First-principles data

## TiTeSe [P-3m1]
HSE06 results
calculated bandgap: 0.0 eV

## In2AlGaSe6 [P1], ε = +2.25% along [001], all other strain components zero
r2SCAN results
energy difference ΔE with respect to the unstrained lattice: 2.687 meV atom⁻¹
σ_uniaxial (tensile > 0): 1.456 GPa

## Sc2FeTl4Sn2 [I4/mmm]
r2SCAN results
magnetic moment per atom: 0.2 Bohr magnetons per atom

## AgCl [R3m]
PBEsol results
CBM effective mass: 0.26 m_e
measured: AgCl (Fm-3m): electron mass = 0.3988 m_e (cyclotron resonance)

## Si5Te6 [C2/m], lattice fixed to that of Si5Se6
r2SCAN results
mean distance to the closest neighbouring atom: 2.667 angstrom
average distance from the Te site to its 5 nearest neighbors: 2.689 angstrom

## BaMgCo5P2 [P4/mmm]
PBEsol results
spin polarization near the Fermi level: -52.94 %
maximum site-projected spin moment: 1.448 μB

## Ca2MnO4 [I4/mmm]
r2SCAN results
remark: not the ground state
ρ_calc: 4.102 g/cm³
mean distance to the closest neighbouring atom: 1.988 angstrom
a-axis lattice constant: 3.701 angstrom
unit-cell parameter c: 11.77 angstrom
average distance from the Mn site to its 6 nearest neighbors: 1.871 angstrom
measured: density = 4.067 g/cm³ (K2NiF4 type, powder, 298 K, from measured lattice constants, X-ray density), a = 3.67, c = 12.08 Å (K2MgF4 type)

## CaScSb2 [I4/mmm]
r2SCAN results
calculated bandgap: 0.0 eV

## Ta3MoCo3Al [P-6m2]
vdW-DF-C09 results
N(E) within ~0.2 eV of EF: 0.826 states/eV per atom

## FePt3Ni2 [P-1], C2/m ordering
SevenNet-l3i5 (machine-learned potential) results
atomic volume: 14 Å^3/atom

## FeSc2Si2 [P4/mbm]
r2SCAN results
magnetic moment per atom: 0.3 Bohr magnetons per atom

## Ni3Li [Pmm2]
LDA results
E_f: 0.0 eV per atom

## CuSiS2Se [C2/m], biaxially strained by +3.6% in the (001) plane
r2SCAN+rVV10 results
largest Se–ligand distance in the first coordination shell: 2.445 angstrom

## C12H8Br2AgN4 [P-1]
vdW-DF-cx results
remark: doubtful: it includes the strain energy of another functional's geometry
E_f: 0.1 eV per atom

## CdZn4S2Se3 [Imm2], biaxially strained by -1% in the (100) plane
Stillinger-Weber (force field) results
atomic volume: 22 Å^3/atom

## HfFe2 [Fd-3m], tetrahedral magnetic structure
r2SCAN results
calculated bandgap: 0.0 eV

## PdF2-type CoF2, parallel spins
PBEsol results
magnetic moment per atom: 1.0 Bohr magnetons per atom

## In4GaAs4P [R3m]
PBEsol results
E_f: -0.2 eV per atom

## Ir3Co [I4/mmm]
r2SCAN results
remark: doubtful
orbital magnetic moment μL of the most magnetic species: 0.038 μB

## ilmenite LiNbO3, +2.25% [1-100] uniaxial strain
HSE06 results
unit-cell parameter c: 14.27 angstrom
ρ_calc: 4.372 g/cm³
mean distance to the closest neighbouring atom: 1.922 angstrom
minimum distance from Nb to its nearest neighbors: 1.868 angstrom
largest Nb–ligand distance in the first coordination shell: 2.136 angstrom
⟨ε⊥⟩: -0.609 %
measured: unstrained LiNbO3 (R-3): a = 5.212, c = 14.356 Å (diffraction); unstrained LiNbO3 (R3c): density = 4.7 g/cm³ (single crystal, Li-deficient)

## Cs4TiVF10 [C2/m]
HSE06 results
maximum site-projected spin moment: 1.904 μB

## SrAg2SnS3Se [P2]
MN15 results
strong-absorption onset (α = 10 μm⁻¹): 4.219 eV
spectral reflectance at 589 nm: 16.47 %
real refractive index (589 nm): 2.366
Im(ñ) at 589 nm: 0.000
real refractive index (193 nm): 2.625
Im(ñ) at 193 nm: 1.302

## CdTiO3 [Pnma], -0.8% [001] uniaxial strain
EV93 results
strong-absorption onset (α = 10 μm⁻¹): 2.747 eV
spectral reflectance at 589 nm: 23.89 %
real refractive index (589 nm): 2.913
Im(ñ) at 589 nm: 0.000
real refractive index (193 nm): 1.878
Im(ñ) at 193 nm: 1.343

## NiV2Si2 [P4/mbm]
PBEsol results
atomic volume: 12 Å^3/atom